{"formula": "Ag3Sn2Si3P6", "sg": "I-43m, cubic", "measured": "volume 19.60 Å³/atom (diffraction)", "xc": "r2SCAN+rVV10", "volume [Å³ per atom]": 19.9}
{"formula": "Ni27ZnSi26", "sg": "Pm-3m, cubic", "xc": "DFT-r2SCAN", "volume [Å³ per atom]": 10.9}
{"formula": "ZrTiPd", "sg": "P4/nmm, tetragonal", "xc": "r2SCAN+rVV10", "volume [Å³ per atom]": 17.8}
{"formula": "LiNi4As2", "sg": "P42/mnm, tetragonal", "xc": "DFT-r2SCAN", "volume [Å³ per atom]": 13.0}
{"formula": "LaRh2Sn", "sg": "P63/mmc, hexagonal", "xc": "DFT-r2SCAN", "volume [Å³ per atom]": 21.1}
{"formula": "La2Si3", "sg": "P-1, triclinic", "xc": "DFT-r2SCAN", "volume [Å³ per atom]": 24.2}
{"formula": "C8O4Se2", "sg": "Pnnm, orthorhombic", "measured": "volume 15.39 Å³/atom (diffraction)", "xc": "r2SCAN+rVV10", "volume [Å³ per atom]": 14.5}
{"formula": "Ag16CuZn7Sn8Te8S24", "sg": "Cm, monoclinic", "xc": "r2SCAN+rVV10", "volume [Å³ per atom]": 24.3}
{"formula": "epsilon-TaN", "sg": "P-62m, hexagonal", "measured": "volume 11.34 Å³/atom (diffraction)", "xc": "DFT-r2SCAN", "volume [Å³ per atom]": 11.4}
{"formula": "Na2SnSe3", "sg": "P21/c", "xc": "DFT-PBEsol", "volume [Å³ per atom]": 27.4}
{"formula": "CaGe3O4", "sg": "P-62c", "xc": "DFT-r2SCAN", "volume [Å³ per atom]": 14.6}
{"formula": "Ti4InC2", "sg": "Cmcm, orthorhombic", "xc": "DFT-r2SCAN", "volume [Å³ per atom]": 13.9}
{"formula": "Pd14AgSb", "sg": "P4/mmm, tetragonal", "xc": "DFT-r2SCAN", "volume [Å³ per atom]": 15.3}
{"formula": "InTeS", "sg": "P21/c, monoclinic", "xc": "r2SCAN+rVV10", "volume [Å³ per atom]": 32.1}
{"formula": "Tb2In3Sn3", "sg": "Pmmm", "xc": "r2SCAN+rVV10", "volume [Å³ per atom]": 24.8}
{"formula": "Hg2CdZnS4", "sg": "I-4, tetragonal", "xc": "r2SCAN+rVV10", "volume [Å³ per atom]": 23.7}
{"formula": "Zn3BeS4", "sg": "I-42m, tetragonal", "xc": "DFT-r2SCAN", "volume [Å³ per atom]": 18.1}
{"formula": "MoSe7F48", "sg": "R-3, rhombohedral", "xc": "HSE06+D3", "volume [Å³ per atom]": 14.7}
{"formula": "LaCo3Ga2", "sg": "P6/mmm", "xc": "DFT-r2SCAN", "volume [Å³ per atom]": 15.5}
{"formula": "Rb2Cu2ThS4", "sg": "C2/m, monoclinic", "xc": "DFT-r2SCAN", "volume [Å³ per atom]": 24.4}
{"formula": "Cr16Ta15VO88", "sg": "R3m", "xc": "r2SCAN+rVV10", "volume [Å³ per atom]": 13.9}
{"formula": "La3MgN", "sg": "Pm-3m, cubic", "xc": "DFT-r2SCAN", "volume [Å³ per atom]": 27.8}
{"formula": "Ca8Y7Bi8SnSe32", "sg": "C2/m", "xc": "HSEsol", "volume [Å³ per atom]": 28.0}
{"formula": "NaPt3B", "sg": "P6/mmm, hexagonal", "measured": "volume 14.67 Å³/atom (diffraction)", "xc": "DFT-r2SCAN", "volume [Å³ per atom]": 14.8}
{"formula": "B2 ScRu", "sg": "Pm-3m", "measured": "volume 16.43 Å³/atom (diffraction)", "xc": "r2SCAN+rVV10", "volume [Å³ per atom]": 16.1}
{"formula": "Sc8Ti9SnB36", "sg": "R-3m", "xc": "DFT-r2SCAN", "volume [Å³ per atom]": 9.3}
{"formula": "Cs2Li2TiO4", "sg": "P-1", "xc": "DFT-r2SCAN", "volume [Å³ per atom]": 17.1}
{"formula": "KPrMo2O8", "sg": "C2/c, monoclinic", "xc": "DFT-HSE06", "volume [Å³ per atom]": 14.8}
{"formula": "Y2Ag2Zn", "sg": "Immm", "xc": "r2SCAN+rVV10", "volume [Å³ per atom]": 22.1}
{"formula": "Ti5Re24", "sg": "I-43m", "measured": "volume 15.28 Å³/atom (diffraction)", "xc": "DFT-r2SCAN", "volume [Å³ per atom]": 15.2}
{"formula": "Ge5SeS4", "sg": "C2/m, monoclinic", "xc": "r2SCAN+rVV10", "volume [Å³ per atom]": 19.9}
{"formula": "Zn(NO3)2", "sg": "Pa-3, cubic", "xc": "DFT-r2SCAN", "volume [Å³ per atom]": 11.6}